Simulation summary

| Compound | Space group | Case | measured | Functional | Remark | Result |
|---|---|---|---|---|---|---|
| MnZnS2 | Cm | - | - | DFT (PBE) | doubtful | hole effective mass (harmonic mean over directions) 0.901 m0 |
| orthorhombic TaNb3As2Bi2 | Pmm2 | - | - | WC | - | average volume per atom 20 Å^3/atom |
| pyrophanite (MnTiO3) | R-3 | on the lattice of ZnTiO3 | - | DFT (PBEsol) | - | magnetization M 1.0 μB/atom |
| hexagonal Fe3GeS4O | P-6m2 | - | - | PET-OMat-S (machine-learned potential) | - | elastic tensor component C44 6.78 GPa |
| rhombohedral titanium chromium carbide TiCrC2 | R-3m | +0.8% biaxial strain parallel to (11-20) | - | DFT (LDA) | - | DOS near EF (about ±0.2 eV) 0.489 states/eV per atom; average Fermi velocity 2.796 10⁵ m/s |
| GeSi4C5 | I-4 | - | - | GFN1-xTB (tight binding) | doubtful | electron effective mass 0.41 m0 |
| cubic intermetallic LiAgIn2 | F-43m | - | - | PET-MAD-S 1.6 (machine-learned potential) | - | E_f -0.2 eV atom⁻¹ |
| rhombohedral intermetallic RuCo | R-3m | - | - | DFT (PBEsol) | - | magnetization M 0.0 μB/atom |
| Y2Sc2AlN5 | R-3m | - | - | DFT (PBE) | - | calculated bandgap energy 0.2 eV |
| YNbO4 | P-4m2 | - | YNbO4 (C2/c): band gap = 4.1 eV | HSEsol | - | calculated bandgap energy 3.0 eV |
| LaFeZn2 | P4/mmm | - | - | PET-OMat-S (machine-learned potential) | not the ground state | average volume per atom 19 Å^3/atom |
| SrGa2Se4 | Cccm | -1.2% biaxial strain in the (010) plane | - | DFT (r2SCAN) | - | unit cell dimension a 6.218 Å; cell length b 11.06 Å; c-axis lattice parameter 10.91 Å; theoretical density 4.806 g/cm³; average nearest-neighbour interatomic distance 2.521 Å; shortest bond length from Ga to its first coordination sphere 2.397 Å |
| monoclinic intermetallic Mg10TlGa | C2 | -1.5% biaxial strain parallel to (001) | - | DFT (PBE) | - | unit cell dimension a 10.64 Å; cell length b 5.429 Å; c-axis lattice parameter 9.658 Å; theoretical density 3.235 g/cm³; average nearest-neighbour interatomic distance 3.084 Å; shortest bond length from Ga to its first coordination sphere 3.052 Å |
| Ga2AlP3 | P3m1 | +2.4% biaxial strain in the (0001) plane, other dimensions held | - | GFN1-xTB (tight binding) | - | min. optical phonon freq. at Γ (imag. as negative) 46.71 cm-1 |
| rhombohedral indium(III) oxide | - | +2% biaxial strain parallel to (0001) | unstrained In2O3 (R-3c): volume = 12.61 Å³/atom (diffraction) | PET-OMAD-S (machine-learned potential) | - | average volume per atom 13 Å^3/atom |
| monoclinic ruthenium cobalt silicide RuCoSi2 | P21 | -3% biaxial strain parallel to (001) | - | DFT (r2SCAN) | - | magnetization M 0.3 μB/atom |